Computed values

Compound	Space group	System	Theory	Remark	Result	expt.
alpha-Ga2O3	R-3c	-	GFN1-xTB (tight binding)	-	energy relative to the C2/m structure 115.7 meV/atom	-
PtAgCu<sub>2</sub>	R-3m	-1.6% uniaxial deformation along [0001]	PBE	doubtful	energy relative to the unstrained cell 2.207 meV/atom	-
InGa6ScN8	P-42m	-	PET-MAD-S 1.6 (machine-learned potential)	-	bulk modulus 174 GPa	-
dipotassium sodium aluminum hexafluoride	Fm-3m	biaxially strained by +0.75% in the (111) plane	HSE06@PBE	-	theoretical band gap 9.01 eV	-
K<sub>3</sub>SbFe<sub>2</sub>O<sub>6</sub>	C2/m	-	r2SCAN	-	largest spin moment on one atom 3.650 μB	-
In7AlN3Sb5	P3m1	-	PBEsol	-	density of states within about 0.4 eV of the Fermi level 0.237 states/eV per atom	-
Sc<sub>5</sub>InN<sub>6</sub>	Cmmm	biaxially strained by +0.75% in the (100) plane	PBE	-	electron effective mass 0.28 electron masses	-
Mg<sub>7</sub>PbSe<sub>6</sub>Te<sub>2</sub>	Amm2	-1.2% uniaxial deformation along [001]	PBE+D3(BJ)	-	volume 29.6 Å³ per atom	-
Cd2SeTe	R-3m	+1.2% uniaxial strain along [0001]	revPBE+D3(BJ)	-	volume 24.6 Å³ per atom	-
SnCdS<sub>2</sub>	P4/mmm	-	LDA (VWN)+SOC	doubtful	mean Fermi velocity 6.608 10⁵ m/s	-
CaPt<sub>2</sub>Cd	Fm-3m	-	r2SCAN	doubtful	density of states within about 0.2 eV of the Fermi level 0.397 states/eV per atom	-
iron orthotantalate	Cmmm	-	PBEsol	not the ground state	magnetic moment 0.82 μB per atom	-
CdSiN2	R3m	at 4 GPa	PBE+D3	-	lowest optical phonon at the zone centre (negative if imaginary) 107.3 cm⁻¹	-
ZrSnS<sub>3</sub>Se	P3m1	at the lattice parameters of VSnS<sub>3</sub>Se	PBE+D3(BJ)	-	density of states within about 0.2 eV of the Fermi level 0.084 states/eV per atom	-
Zr<sub>2</sub>Si<sub>4</sub>C<sub>5</sub>	R-3m	-	rVV10	-	lattice constant a 3.153 Å; lattice constant c 46.66 Å; density 4.401 g/cm³; mean distance to the nearest neighbour 2.013 Å	-
Ta<sub>2</sub>Se<sub>5</sub>	Cmmm	-	MACE-MPA-0 (machine-learned potential)	-	lowest optical phonon at the zone centre (negative if imaginary) -28.08 cm⁻¹	-
W<sub>2</sub>Mo<sub>2</sub>SSe<sub>7</sub>	P3m1	biaxially strained by -1.5% in the (0001) plane	PBE+D3(BJ)	-	hole mass (harmonic mean over directions) 1.170 m_e; energy relative to the unstrained cell 6.819 meV/atom; mean in-plane stress, positive in tension -3.725 GPa	-
hafnium zirconate	P2<sub>1</sub>	(001) in-plane biaxial strain of +2.4%, no out-of-plane cell relaxation	PET-OMAD-S (machine-learned potential)	-	energy relative to the unstrained cell 19.93 meV/atom; mean in-plane stress, positive in tension 11.68 GPa	-
titanium(IV) selenide	P6<sub>3</sub>/mmc	pressurized to 2 GPa	LDA	-	volume 19.6 Å³ per atom	TiSe2 (P-3m1) at ambient pressure: volume = 21.60 Å³/atom (diffraction)
Zn<sub>2</sub>SSe	P-4m2	biaxially strained by +0.8% in the (110) plane	PBE	-	strain normal to the (110) plane -0.924 %	-
MgZn<sub>3</sub>O<sub>4</sub>	Pm	biaxially strained by +0.75% in the (010) plane	PBEsol	-	electron effective mass 0.19 electron masses	-
NaCl-type lithium bromide	-	-	RPBE	-	shear modulus (Hill average) 12.75 GPa; Young's modulus (Hill average) 32.22 GPa; elastic constant C11 32.67 GPa; elastic constant C12 17.76 GPa; elastic constant C44 18.26 GPa	shear modulus = 15.06 GPa (rock salt, 295 K, Hill average of single-crystal elastic constants, ultrasonic pulse), Young's modulus = 37.67 GPa (NaCl structure, polycrystal, 298 K, Voigt-Reuss-Hill average of single-crystal constants, from single-crystal elastic constants), C11 = 39.4 GPa (single crystal, 298 K), C12 = 18.8 GPa (single crystal, 298 K), C44 = 18.85 GPa (NaCl type, single crystal, 300 K, adiabatic)
Bi<sub>2</sub>GaAlO<sub>6</sub>	P-6m2	-	SevenNet-0+D3(BJ) (machine-learned potential)	without LO-TO splitting	highest zone-center phonon 745 cm⁻¹	-
Ti6BSi2	P-62m	+4.5% shear strain between [1-100] and [0001]	PBE	-	mean distance to the nearest neighbour 2.470 Å; shortest distance from B to its first shell of neighbours 2.292 Å; longest distance from B to its first shell of neighbours 2.345 Å	-
SnSSe	-	two-dimensional crystal	r2SCAN	doubtful	ionization energy 6.40 eV	-
β-molybdenum digermanide	-	+3.6% shear, axes [100] and [001]	r2SCAN	-	mean distance to the nearest neighbour 2.657 Å; shortest distance from Mo to its first shell of neighbours 2.668 Å; longest distance from Mo to its first shell of neighbours 2.772 Å	-
RuNi<sub>3</sub>Ge<sub>3</sub>Si	Pm	biaxially strained by -1.2% in the (001) plane	PBE	-	density of states within about 0.2 eV of the Fermi level 0.276 states/eV per atom; energy relative to the unstrained cell 3.228 meV/atom; mean in-plane stress, positive in tension -3.111 GPa	-
BiPTe<sub>2</sub>	P3m1	-	r²SCAN+rVV10	-	formation energy 0.04 eV per atom	-
SnHgSeTe	Pm	biaxially strained by -1.6% in the (100) plane	rVV10	-	lattice constant a 4.418 Å; lattice constant b 4.261 Å; lattice constant c 12.33 Å; density 7.525 g/cm³; mean distance to the nearest neighbour 2.949 Å; shortest distance from Te to its first shell of neighbours 3.013 Å	-
Hf<sub>2</sub>Pb<sub>3</sub>C<sub>3</sub>Sn<sub>2</sub>	R3m	-	r2SCAN	-	density of states within about 0.2 eV of the Fermi level 0.466 states/eV per atom	-
Mg<sub>4</sub>CdZnO<sub>6</sub>	P-3m1	-	PBEsol	-	theoretical smallest direct gap 2.189 eV	-
NbReS8W2	No. 25	+1.6% uniaxial deformation along [001]	GFN1-xTB (tight binding)	doubtful: it relaxed to a cell whose proportions differ from the given one's by over 8%	electron effective mass 1.94 electron masses	-